Calculated properties

According to PBEsol+U+D3(BJ), α-Na₂UO₄(100) (14.2 Å thick film) has an electron affinity of 3.40 eV.

At the HSE06 hybrid DFT level, a thin (001)-oriented layer of MgRuO₄ (~8 Å slab cut parallel to {101} of the tetragonal parent structure, with Se occupying the outermost O sites) shows a largest spin moment on one atom of 1.109 μB.

According to DFT (PBEsol), a substitutional Li impurity at the Ni site (next to 6 Fe, 2 Mn, 3 Ni and 1 Pt) in MnFe₂PtNi₂ (space group Pm) (with 25% lithium) has a lattice constant a of 4.415 Å, a lattice constant b of 2.625 Å, a lattice constant c of 6.254 Å, a mean distance from the doped site to its 12 nearest neighbours of 2.568 Å and a change in volume per atom of 0.510 %.

At the v2-sregTM level, Ti₂CoGa(110) (space group P4/mmm) (7.8 Å thick film) shows a work function of 4.27 eV.

At the HSE06 hybrid DFT level, NaMn3O6 (space group C2/m) (remark: doubtful: the result may have an error that comes from the set-up or the analysis) shows a computed widest gap near the Fermi level of 1.318 eV.

At the r2SCAN meta-GGA level, the (010) surface of NiAsS (space group Pca21) (16.8 Å film) shows a mean distance to the nearest neighbour of 2.293 Å, a distance between the film's outermost nuclei of 15.57 Å and a shortest distance between two atoms of 2.245 Å.

At the DFT (PBEsol) level, SrSiO3 (space group Pna21) shows a bulk modulus of 60 GPa. When SrSiO3 (Pm-3m) is measured, the bulk modulus is 211 GPa (diamond-anvil cell P-V data).

At the DFT (PBEsol) level, a neutral Cl vacancy (site 2 of 3) in TaCl4 (space group C2/m) (40-atom cell) (remark: doubtful: the moment doesn't fit the electron count, so bands are partly filled on this k-mesh) shows a net spin moment of the cell of 0.762 μB and a largest spin moment on one atom of 0.148 μB.

According to HISS, NbFeIrAl(110) (space group F4̄3m) (4.3 Å thick film) has a work function of 4.68 eV.

At the r2SCAN meta-GGA level, HfTi₂Se(010) (space group Cmcm) (14.6 Å thick film) shows a mean distance to the nearest neighbour of 2.621 Å, a distance between the film's outermost nuclei of 13.44 Å and a shortest distance between two atoms of 2.564 Å.

According to PET-OMat-S (machine-learned potential), TaV₃Ir₂Co₄ (space group Amm2) has a volume of 12.8 Å³ per atom.

According to mBEEF, Mg₂LaInSi(100) (space group I4mm) (8.8 Å thick film) has a work function of 3.70 eV.

At the HSEsol level, the (110) surface of Se (space group Cmcm) (8.7 Å film) (remark: doubtful: it includes the strain energy of another functional's geometry) shows a surface energy of 0.19 J/m². Experimentally, Se (P3121) has a mean surface energy of 0.291 J/m² (sessile drop).

According to HISS, SrAuBiSe₃(110) (space group P2₁/m) (10.8 Å thick film) has a computed smallest direct gap of 1.185 eV.

At the r²SCAN+D3(BJ)-ATM level, a neutral vacancy on the K sublattice in KAgSe (space group P4/nmm) (24-atom cell, chemical potentials of the pure elements) shows a formation energy of 2.62 eV.

According to r2SCAN meta-GGA, Zn substituting for Cu in Cu2CdGeTe4 (space group I-42m) (1 in 8) has a substitution energy of -0.14 eV.